Simulation summary

trigonal Pd2Co9Fe [P3m1] by DFT-PBEsol -> density 9.771 g/cm³, mean distance to the nearest neighbour 2.445 Å, lattice constant a 2.536 Å, lattice constant c 24.39 Å, mean distance from the Pd site to its 12 nearest neighbours 2.587 Å
rhombohedral AgCl [R3m] by DFT (r2SCAN) -> volume 26.7 Å³ per atom [experimental value: AgCl (Fm-3m): volume 21.33 Å³/atom (diffraction)]
rhombohedral CuGaInO4 [R3m] by DFT (r2SCAN) -> density of states within about 0.2 eV of the Fermi level 0.141 states/eV per atom, spin polarisation near the Fermi level -93.81 %, largest spin moment on one atom 0.694 μB
hexagonal Hf3S [P6322] by DFT (r2SCAN) (remark: without LO-TO splitting) -> top optical phonon 420 cm⁻¹
trigonal Ni2Co4Fe2Mn [P3m1] by DFT-PBEsol (remark: doubtful; without LO-TO splitting) -> top optical phonon 291 cm⁻¹
antiperovskite SnSr3O [Pm-3m], -2% biaxial strain parallel to (001) by hybrid DFT (HSE06) -> calculated band gap 0.00 eV
hexagonal NiBaO3 [P63mc] by hybrid DFT (HSE06) -> calculated band gap 3.06 eV
tetragonal Al5SiS4 [I4/m], pressure: 12 GPa by HSEsol -> calculated band gap 0.00 eV
orthorhombic Ni2PdFe2Mn [Pmmm] by SevenNet-l3i5 (machine-learned potential) (remark: not the ground state) -> volume 12.3 Å³ per atom
rhombohedral HfCo2NiO6 [R3], +1.6% biaxial strain parallel to (0001) by DFT-PBEsol -> lattice constant a 5.058 Å, lattice constant c 13.00 Å, density 7.798 g/cm³, mean distance to the nearest neighbour 1.935 Å, shortest distance from Co to its first shell of neighbours 1.911 Å, longest distance from Co to its first shell of neighbours 1.982 Å
La2AgPtGa4Al8 [I4/mmm] by DFT (r2SCAN) -> density of states within about 0.4 eV of the Fermi level 0.227 states/eV per atom
B5AlN4P2 [R3], +0.5% biaxial strain in the (0001) plane by AM05 -> hole mass (harmonic mean over directions) 0.834 m_e
rhombohedral SnMn2ZnO6 [R3], antiferromagnetic order between adjacent (0001) planes by GW (G0W0 from r2SCAN) -> calculated band gap 2.00 eV
Na4CdAs2 [R-3m] by DFT-PBEsol -> hole mass (harmonic mean over directions) 0.611 m_e
monoclinic Cr2Na2O7 [C2/m] by DFT-PBEsol -> energy of formation -1.90 eV per atom [experimental value: Cr2Na2O7 (P-1): formation enthalpy -1967 kJ/mol (298 K)]
triclinic HgCaBaP2 [P1], P1-type order, 50% pairs of dissimilar atoms by PET-MAD-S 1.6+D3(BJ) (machine-learned potential) -> energy of formation -0.96 eV per atom
CsNbCl6 [F-43m] by hybrid DFT (HSE06) -> Poisson's ratio (Hill average) 0.358, longitudinal speed of sound in a polycrystal 1.591 km/s, transverse speed of sound in a polycrystal 0.747 km/s, elastic Debye temperature 74.98 K
coesite (SiO2), -2% biaxial strain parallel to (100) by DFT-PBEsol -> hole mass (harmonic mean over directions) 3.250 m_e, median energy of the optical transitions 12.86 eV, energy relative to the unstrained cell 6.407 meV/atom, mean in-plane stress, positive in tension -4.138 GPa
orthorhombic Hg2Cd4SeSTe4 [C222], -0.5% biaxial strain parallel to (001) by GAM -> volume 35.4 Å³ per atom
orthorhombic HgMgCd4Se4Te2 [Pmm2] by hybrid DFT (HSE06) -> calculated band gap 1.12 eV
Ga5N3As2 [C2] by HSE06+BSE -> median energy of the optical transitions 5.031 eV
hexagonal Al3Fe2Ce [P6/mmm] by DFT-PBEsol (remark: not the ground state) -> net moment 0.50 μB per atom
rhombohedral Sn4C3O [R-3m] by DFT (r2SCAN) -> density 7.775 g/cm³, mean distance to the nearest neighbour 2.356 Å, lattice constant a 3.420 Å, lattice constant c 33.34 Å, mean distance from the Sn site to its 6 nearest neighbours 2.417 Å
monoclinic K3AsP2 [C2/c] by DFT (r2SCAN) -> density 2.129 g/cm³, mean distance to the nearest neighbour 2.746 Å, lattice constant a 9.730 Å, lattice constant b 9.757 Å, lattice constant c 9.029 Å, β of the conventional cell 112.3 °